Calculations on Os3Se8 in R-3, no. 148 with r²SCAN yield a net magnetization of 0.00 Bohr magnetons per atom. With r²SCAN, we obtain for BaTi3O7 in C2/c a self-trapping energy for holes of 0.46 eV and a hole polaron level depth (ε_pol − E_VBM) of 1.48 eV. Calculations on 24R-CSi with r²SCAN yield an average volume per atom of 10.5 Å3/atom. In the lab, CSi (R3m) shows a volume of 10.37 Å³/atom (24-layer polytype, diffraction). Calculations on Ba2F6V in P21/c, no. 14 with r2SCAN+U (remark: the magnetic order is undecided) yield a net magnetization of 0.33 Bohr magnetons per atom. With r²SCAN, we obtain for Al2CaO4(100) surface in Pmmn, no. 59 (remark: may be polar) a surface energy per unit area of 1.72 J m⁻². Calculations on Cd2P2SeSr2 in R-3m, no. 166 with DD-RSH-CAM with spin-orbit coupling yield a computed smallest vertical gap relative to the band gap E_g, both from DD-RSH-CAM of 0.00 eV. With an optimally tuned hybrid (PBE-based), we obtain for GeMg2O4 in Fd-3m, no. 227 a tuned short-range Fock exchange fraction α of 31.8 % and a spread of the WF selected for tuning of 0.86 Å². With r2SCAN+rVV10, we obtain for Cl4Tl2Zn(010) surface in Pnma, no. 62 a surface energy per unit area of 0.21 J m⁻².